evGW0@r2SCAN gives Sc₂Si₄O₁₁ (P1̄) a calculated band gap Eg of 7.6 eV. r2SCAN predicts that AuIn₂ (Pnma) (+1% (010) biaxial strain) has a strain energy per atom of 1.191 meV per atom and a mean in-plane stress σ∥ (positive = tensile) of 0.773 GPa. r2SCAN gives Ga₂Al₃P₅ (Cm) (-1.5% axial strain in the [100] direction) a median energy of optical transitions of 5.134 eV, a strain energy per atom of 2.422 meV per atom and a σ_uniaxial (tensile > 0) of -2.467 GPa. AFQMC predicts that AlAsSSe₃ (P1) has a cohesive energy per atom of 3.344 eV atom⁻¹. optB88-vdW gives Ba3Zn2Sn4 (C2/m) (-1% biaxial strain in the (001) plane) a calculated band gap Eg of 0.0 eV. GAM gives MnPdNi (C2/m) (at p = 7.5 GPa) a net spin moment of 1.6 μ_B/atom. WC predicts that VPt₃ (P6₃/mmc) (NM calculation) (remark: doubtful: it includes the strain energy of another functional's geometry) has a ΔE with respect to the FM-initialized state of 14.19 meV per V atom. rev-vdW-DF2 predicts that GeSn₂Zn₃O₆ (P4mm) (lattice fixed to that of CdSn₂Zn₃O₆) has a directionally averaged hole effective mass (harmonic mean) of 0.804 m_0. HSE06+D3 gives C₁₆H₁₀HgN₄S₄ (C2) (-2.4% (001) biaxial strain) a volume of 12 Å3/atom. In the lab, unstrained C16H10HgN4S4 (C2) shows a volume of 12.51 Å³/atom (105 K, diffraction). HLE17 predicts that PtPdGe₂ (Pmn2₁) (+1.5% (001) biaxial strain) has a near-Fermi-level density of states (DOS, window half-width ≈ 0.2 eV) of 0.285 states/eV per atom. MACE-MPA-0 (machine-learned potential) gives Sc3AsOS2 (C2/m) a lowest zone-centre optic mode frequency (negative when imaginary) of 66.08 cm⁻¹. rev-vdW-DF2 gives TaTiVWS₈ (P2/m) a ΔEf of -1.1 eV atom⁻¹.